Formula & Space group & Case & Functional & Remark & Result & experimental value \\
\hline
Cd2Zn2Te3Se & R3m & - & HSE06 hybrid DFT & - & theoretical band gap 1.37 eV & - \\
Al3GaO6 & R3 & Hg_Ga defect, 1 of 4 replaced & mBJ & - & net spin moment of the cell 1 μB; largest spin moment on one atom 0.156 μB & - \\
InGaAsBi (11-20) & R3m & 13.2 Å thick layer & PBE0 & - & theoretical band gap 1.27 eV & - \\
HfZrO4 & P21 & - & DFT (PBEsol) & - & energy of formation -3.63 eV per atom & - \\
orthorhombic MgSiN2 & Pna21 & (010) surface, 13.0 Å film & optB88-vdW & doubtful: it includes the strain energy of another functional's geometry & surface energy 2.25 J/m² & - \\
In2Al3As4Sb (11-20) & R3m & 6.4 Å thick layer & DFT (PBE) & - & electron affinity 4.68 eV & - \\
hcp Rh & P63/mmc & - & SevenNet-0 (machine-learned potential) & - & volume 14.3 Å³ per atom & Rh (Fm-3m): volume 13.75 Å³/atom (diffraction) \\
TiGeSi & Fdd2 & V_Ge^{0} defect, 36-atom supercell, elemental reference states & r2SCAN meta-GGA & - & defect formation energy 1.99 eV & - \\
TlGaGe2Te2 & R3m & neutral Ge-on-Tl antisite, 24-atom cell, from the pure elements & PBE+D3(BJ) & - & defect formation energy 0.07 eV & - \\
HfW (1 0 0) & Cmmm & 11.7 Å thick layer & DFT (PBEsol) & - & density of states within about 0.2 eV of the Fermi level 1.229 states/eV per atom & - \\
Al2CS & R3m & - & DFT-LDA & doubtful: it includes the strain energy of another functional's geometry & energy of formation -0.52 eV per atom & - \\
Bi3SbSe3Te3 & - & sheet & DFT (PBE) & - & ionization potential 5.37 eV & - \\
TlInTe5 & I-4 & Tl_i^{0} defect, 28-atom supercell, elemental reference states & DFT (PBEsol) & doubtful & defect formation energy 0.38 eV & - \\
ScYN2 & P4/mmm & neutral Sc interstitial, 32-atom cell & DFT (PBEsol) & - & largest shift of a host atom 0.559 Å & - \\
orthorhombic WTe2 & - & sheet, 3-layer-thick film & PBE+D3(BJ) & - & mean distance to the nearest neighbour 2.742 Å; height between the outermost atoms 17.85 Å; mean spacing of the layers 6.839 Å & - \\
MnP-type PtGe (0 1 0) & Pnma & 7.5 Å thick layer & optB88-vdW & doubtful: it includes the strain energy of another functional's geometry & surface energy 1.27 J/m² & - \\